{"compound": "Mn2Cr3AlSe8", "space_group": "R-3m, #166", "method": "HSE06", "max. atomic spin moment ms [Bohr magnetons]": 4.465}
{"compound": "MgVN2", "space_group": "R-3m", "method": "HISS", "max. atomic spin moment ms [Bohr magnetons]": 0.908}
{"compound": "TaMnFeSn", "space_group": "F-43m, #216", "system": "(110) face, slab thickness = 8.6 Å", "method": "r2SCAN+rVV10", "max. atomic spin moment ms [Bohr magnetons]": 3.715}
{"compound": "Fe", "space_group": "Fm-3m, #225", "method": "r2SCAN", "max. atomic spin moment ms [Bohr magnetons]": 2.622, "experimental value": "Fe (γ (fcc)): ordered moment 0.7 μB (for Fe, precipitates in fcc copper, 1.5-4.6 K, neutron diffraction)"}
{"compound": "In2CrMnO6", "space_group": "P1, #1", "method": "MS-PBEl", "max. atomic spin moment ms [Bohr magnetons]": 3.726}
{"compound": "KNaOsCl6", "space_group": "P312, #149", "method": "HSE06", "max. atomic spin moment ms [Bohr magnetons]": 1.381}
{"compound": "CrGa2AlO6", "space_group": "R3, #146", "method": "r2SCAN-L", "max. atomic spin moment ms [Bohr magnetons]": 2.779}
{"compound": "K2NiCl5", "space_group": "I4mm, #107", "method": "HSE06", "max. atomic spin moment ms [Bohr magnetons]": 0.962}
{"compound": "InMnVF6", "space_group": "P312, #149", "system": "(11-20) face, slab thickness = 8.2 Å", "method": "PBEsol", "max. atomic spin moment ms [Bohr magnetons]": 4.356}
{"compound": "Li3RuO4", "space_group": "P2/c, #13", "method": "PBEsol", "max. atomic spin moment ms [Bohr magnetons]": 1.419}
{"compound": "B3P2Sb", "space_group": "P3m1", "system": "neutral P vacancy (site 4 of 4), 48-atom cell", "method": "PBEsol", "remark": "doubtful: the cell, or its vacuum, may be too small for this result", "max. atomic spin moment ms [Bohr magnetons]": 0.321}
{"compound": "SrHOBr", "space_group": "P6_3mc, #186", "system": "Cl at the O position (Cl_O), 1 of 8 replaced", "method": "r2SCAN", "remark": "doubtful: differences from other cells or methods may come from unequal k-meshes, smearings or other settings", "max. atomic spin moment ms [Bohr magnetons]": 0.717}
{"compound": "BaMnCO3F2", "space_group": "P63/m", "method": "GAM", "max. atomic spin moment ms [Bohr magnetons]": 4.576}
{"compound": "double perovskite LiLa2ReO6", "system": "(010) face, slab thickness = 8.5 Å", "method": "PBEsol", "remark": "doubtful: differences from other cells or methods may come from unequal k-meshes, smearings or other settings", "max. atomic spin moment ms [Bohr magnetons]": 0.958}
{"compound": "K2RuBr6", "space_group": "C2/m", "method": "MS-B86bl", "max. atomic spin moment ms [Bohr magnetons]": 1.516}
{"compound": "Cu3O2F2", "space_group": "P2_1/c, #14", "method": "MS-B86bl", "max. atomic spin moment ms [Bohr magnetons]": 0.693}
{"compound": "Ga14PbAl10N25", "space_group": "P1, #1", "method": "TASK", "max. atomic spin moment ms [Bohr magnetons]": 0.188}
{"compound": "β-cristobalite SiO2", "space_group": "I-42d, #122", "system": "Nb at the Si position (Nb_Si), 1 of 16 replaced", "method": "r2SCAN", "remark": "doubtful: two programs disagree under PBEsol", "max. atomic spin moment ms [Bohr magnetons]": 0.534}
{"compound": "CsMnAs", "space_group": "P4/nmm, #129", "system": "Al at the Mn position (Al_Mn), 1 of 8 replaced", "method": "LDA", "max. atomic spin moment ms [Bohr magnetons]": 3.376}
{"compound": "Cs4CrSe4", "space_group": "I-42m, #121", "method": "HSE06", "max. atomic spin moment ms [Bohr magnetons]": 2.501}
{"compound": "CsCeS2", "space_group": "R-3m, #166", "system": "(11-20) face, slab thickness = 4.2 Å", "method": "vdW-DF-cx+SOC", "max. atomic spin moment ms [Bohr magnetons]": 0.897, "highest atom-resolved orbital moment mL in absolute value [Bohr magnetons]": 0.742}
{"compound": "BaCuCrTe3", "space_group": "P21/m", "method": "r2SCAN", "max. atomic spin moment ms [Bohr magnetons]": 3.349}
{"compound": "Zr2VTe6", "system": "nanosheet", "method": "HISS", "max. atomic spin moment ms [Bohr magnetons]": 2.020}
{"compound": "Mg2MnSe3", "space_group": "Imm2, #44", "system": "(100) face, slab thickness = 4.2 Å", "method": "LDA", "remark": "not the ground state", "max. atomic spin moment ms [Bohr magnetons]": 4.583}
{"compound": "MgNiN", "space_group": "P4/mmm, #123", "system": "(110) face, slab thickness = 11.0 Å", "method": "PBEsol", "remark": "doubtful", "max. atomic spin moment ms [Bohr magnetons]": 0.262}
{"compound": "wolframite-type NiMoO4", "method": "r2SCAN", "remark": "not the ground state", "max. atomic spin moment ms [Bohr magnetons]": 1.649, "experimental value": "NiMoO4 (C2/m): ordered moment 1.45 μB (for Ni, 1.5 K, neutron powder diffraction)"}
{"compound": "MnCo3Ga2", "space_group": "Cmmm, #65", "system": "neutral Ga-on-Mn antisite (Ga_Mn), periodic cell with 24 atoms", "method": "HSE06", "max. atomic spin moment ms [Bohr magnetons]": 3.777}
{"compound": "HfTa3Mn8", "space_group": "P3m1, #156", "system": "Co at the Mn position (Co_Mn) (site 4 of 4), dopant: Co, 12.5%", "method": "r2SCAN", "max. atomic spin moment ms [Bohr magnetons]": 2.632}
{"compound": "AgCu2BiF8", "space_group": "I422, #97", "system": "neutral Ag-on-Cu antisite (Ag_Cu), periodic cell with 24 atoms", "method": "SCAN+rVV10", "max. atomic spin moment ms [Bohr magnetons]": 0.771}
{"compound": "MnF2", "space_group": "Pbcn", "method": "r2SCAN+rVV10", "max. atomic spin moment ms [Bohr magnetons]": 4.405, "experimental value": "MnF2 (rutile, P42/mnm): ordered moment 5 μB (for Mn)"}
{"compound": "CsMg4As3", "space_group": "P4/mmm", "system": "neutral As vacancy (8-fold site), 32-atom cell", "method": "LAK", "max. atomic spin moment ms [Bohr magnetons]": 0.017}
{"compound": "RbGdO2", "space_group": "R-3m, #166", "system": "(11-20) face, slab thickness = 7.0 Å", "method": "r2SCAN", "max. atomic spin moment ms [Bohr magnetons]": 6.894}